DFT results

Compound; Symmetry; Case; expt.; Functional; Remark; Result
MgCo6Ge3Si3; P-6m2; at 3 GPa; -; PBE; -; density of states within about 0.4 eV of the Fermi level 0.520 states/eV per atom
Ti2Nb3VN6; Cm; -; -; r2SCAN; -; "density of states within about 0.4 eV of the Fermi level 0.384 states/eV per atom; spin polarisation near the Fermi level -12.05 %; largest spin moment on one atom 1.316 μB"
WMoTe4; P21/m; +3% shear strain between [100] and [010]; -; PBE+D3(BJ); -; "density of states within about 0.4 eV of the Fermi level 0.334 states/eV per atom; energy relative to the unstrained cell 3.664 meV/atom; shear stress 1.603 GPa"
Al4TiC4; P-3m1; -; -; LAK; -; density of states within about 0.4 eV of the Fermi level 0.128 states/eV per atom
CoGe2; Cmce; -; -; LDA; -; density of states within about 0.4 eV of the Fermi level 0.410 states/eV per atom
TaNbS5; Imma; -; -; r2SCAN; doubtful: the average over energy may be far from the value at the Fermi level itself, and can even change the other way; density of states within about 0.4 eV of the Fermi level 0.377 states/eV per atom
RuCo2NiSi8; R3m; +0.75% biaxial strain in the (0001) plane; -; PBE; -; "density of states within about 0.4 eV of the Fermi level 0.336 states/eV per atom; mean in-plane stress, positive in tension 2.138 GPa"
CaCo4O8; R-3m; -1% uniaxial strain along [0001]; -; PBE; doubtful; density of states within about 0.4 eV of the Fermi level 0.553 states/eV per atom
Mg2NiCd2Zn; F222; +2% uniaxial strain along [100]; -; PBEsol; -; "density of states within about 0.4 eV of the Fermi level 0.302 states/eV per atom; energy relative to the unstrained cell 0.994 meV/atom; uniaxial stress, positive in tension 1.336 GPa"
TiAl2; I41/amd; at 4 GPa; -; PBE; -; density of states within about 0.4 eV of the Fermi level 0.447 states/eV per atom
MnIr6Ni5; P4/mmm; -; -; PBE; -; "density of states within about 0.4 eV of the Fermi level 1.392 states/eV per atom; spin polarisation near the Fermi level 0.70 %; largest spin moment on one atom 1.188 μB"
ordered NbAs0.25P0.75; C2; -; -; PBEsol; -; density of states within about 0.4 eV of the Fermi level 0.279 states/eV per atom
TiGeSi; P2; at 4 GPa; -; PBE; -; density of states within about 0.4 eV of the Fermi level 0.365 states/eV per atom
FePtNi6; Cmcm; +1.5% biaxial strain in the (010) plane, other dimensions held; -; rVV10; -; "density of states within about 0.4 eV of the Fermi level 1.207 states/eV per atom; spin polarisation near the Fermi level -52.54 %; largest spin moment on one atom 2.868 μB"
spinel Ni3O4; -; -; -; PBE; doubtful; density of states within about 0.4 eV of the Fermi level 0.694 states/eV per atom
CrVO4-type FePO4; -; -; FePO4 (Pnma): ordered moment = 4.15 μB (for Fe, at 2 K, by neutron diffraction, on a powder); PBE; not the ground state; "density of states within about 0.4 eV of the Fermi level 0.145 states/eV per atom; spin polarisation near the Fermi level -15.89 %; largest spin moment on one atom 4.205 μB"